formula  symmetry  theory  remark  bulk modulus B0 [GPa]  measured
Pb2Si4CGe5  R3, #146  PET-OMat-S (machine-learned potential)  -  54  -
ordered AlTe0.5S0.5  P4/mmm, #123  PET-OMat-S (machine-learned potential)  -  58  -
ScZr2N3  P-3m1, #164  DFT (PBEsol)  -  249  -
HfZrAsP  P-6m2  DFT (PBEsol)  -  143  -
Bi2Te2Se  C2/m, #12  PET-OMAD-S+D3(BJ) (machine-learned potential)  -  44  Bi2Te2Se (alloy, R-3m): bulk modulus = 38.3 GPa (synchrotron powder diffraction)
Sn2GeBr6  P-31m  vdW-DF2  -  16  -
TlAgMnSnBr6  R3, #146  PET-OMat-S (machine-learned potential)  -  24  -
Pd3AgO6  Cmmm  MACE-MPA-0 (machine-learned potential)  -  146  -
ordered InP0.125As0.875  R3m, #160  DFT (PBEsol)  -  57  -
LaAuSi  Cmcm, #63  PET-OMAD-S (machine-learned potential)  -  87  -
MgNb2C  Cm, #8  DFT (PBEsol)  doubtful: it relaxed to a cell whose proportions differ from the given one's by over 8%  130  -
Y2ScGaN4  C2/m, #12  DFT (PBEsol)  -  180  -
CaZnGa3  I4mm, #107  PET-MAD-S 1.6 (machine-learned potential)  -  58  -
ordered BeSe0.5Te0.5  I-42d, #122  DFT (PBEsol)  -  69  -
In3Al4P2As5  Cm, #8  DFT (r2SCAN)  -  71  -
Zn2PBr  I-42d, #122  DFT (PBEsol)  -  49  -
Sc4TaS2  Cmcm, #63  DFT (PBEsol)  -  91  -
Sr6As2PAt3  C2/m, #12  DFT (PBEsol)  -  29  -
Fe3PbGe2  P6/mmm, #191  PET-OMat-S (machine-learned potential)  -  111  -
Y2HfN3  P-3m1, #164  DFT (PBEsol)  -  206  -
Li3Tl2Br5  C2/m, #12  DFT (PBEsol)  -  20  -
MgPdAu6  I4/mmm, #139  PET-OMAD-S (machine-learned potential)  -  150  -
W3SeO12  R-3  SevenNet-l3i5 (machine-learned potential)  -  77  -
Ba3Au  R-3m  PET-OMAD-S (machine-learned potential)  -  9  -